Calculated properties

Crystal; Symmetry; Case; Functional; Remark; Result; lab value
orthorhombic ordered PbS₀.₂₅Se₀.₇₅; Pmmm, #47; -; DFT (r2SCAN); -; formation energy -0.7 eV/atom; -
tetragonal ordered In₀.₈Al₀.₂P; I4̄m2, #119; -; LAK; -; hole mass (harmonic mean over directions) 0.277 m_e; -
tetragonal Ta₂Si₃C₄Ge; I4̄m2, #119; -; DFT (PBEsol); doubtful; density of states within about 0.2 eV of the Fermi level 0.521 states/eV per atom; -
orthorhombic CsKFeGeTe₄; I222, #23; -; hybrid DFT (HSE06); -; formation energy -0.6 eV/atom; -
stannite Cu₂ZnSnSe₄; -; [110] axis strained uniaxially by -0.8%; hybrid DFT (HSE06); -; computed band gap 0.7 eV; unstrained Cu2ZnSnSe4 (tetragonal (kesterite or stannite), I-4): band gap 0.95 eV (300 K, spectroscopic ellipsometry)
monoclinic intermetallic CuAl₆; C2/m, #12; -; BEEF-vdW; -; volume 16 Å³/atom; -
tetragonal lithium niobium oxide Li₃NbO₄; I4/mmm, #139; -0.75% isotropic strain within the (110) plane; r2SCAN+D3(BJ)-ATM; -; "lowest optical phonon at the zone centre (negative if imaginary) -91.10 cm⁻¹; mean electronic relative permittivity 4.544; long-wavelength refractive index (mean over directions) 2.132"; -
cubic intermetallic LaYIr₄; F4̄3m, #216; -; DFT (r2SCAN); -; volume 18 Å³/atom; -
orthorhombic In₆P₅N; C222, #21; -; HISS; -; computed band gap 1.1 eV; -
trigonal Ga₂AlPAs₂; P3m1, #156; +1.5% isotropic strain within the (0001) plane; DFT (PBEsol); -; volume 22 Å³/atom; -
tetragonal YRhNiB₂C; I4̄m2, #119; -; DFT (r2SCAN); -; "density of states within about 0.2 eV of the Fermi level 0.195 states/eV per atom; Drude plasma energy (mean over directions) 3.706 eV; Drude plasma energy (in the basal plane) 3.549 eV; Drude plasma energy (along c) 4.002 eV; resistivity times mean free path, ρλ (mean over directions) 21.51 10⁻¹⁶ Ω m²; resistivity times mean free path, ρλ (in the basal plane) 23.02 10⁻¹⁶ Ω m²"; -
monoclinic potassium copper hydride KCuH₂; C2/m, #12; +3% strain along the [001] axis, no transverse cell relaxation; RS-DDH; -; computed band gap 2.9 eV; -
rhombohedral CuSbF₆; R3̄, #148; -; DFT (r2SCAN); -; "density of states within about 0.2 eV of the Fermi level 0.391 states/eV per atom; largest spin moment on one atom 0.077 μB"; -
Hf3ZrSe5Te3; P3m1; -; MS2; doubtful: it includes the strain energy of another functional's geometry; formation energy -1.2 eV/atom; -
rhombohedral ThCdNAs; R3̄m, #166; -; hybrid DFT (HSE06); -; volume 21 Å³/atom; -
SnGe3Si8; P3m1; -; DFT (r2SCAN); -; volume 22 Å³/atom; -